Calculated properties

[PET-OMat-S+D3(BJ) (machine-learned potential)] ordered In0.75Ga0.25Se0.5S0.5 in No. 160, -1% biaxial strain parallel to (0001): cell volume per atom = 26.2 A^3/atom
[MACE-MPA-0 (machine-learned potential)] MnO2 in No. 58, 4.5 GPa (remark: doubtful): cell volume per atom = 9.5 A^3/atom [experiment: MnO2 (P42/mnm) at ambient pressure: volume = 9.25 Å³/atom (diffraction)]
[BEEF-vdW] Cd3Ga3Bi3SeS2 in Cm: cell volume per atom = 31.2 A^3/atom
[r²SCAN+D3(BJ)] TaWSe3S in No. 6: cell volume per atom = 20.5 A^3/atom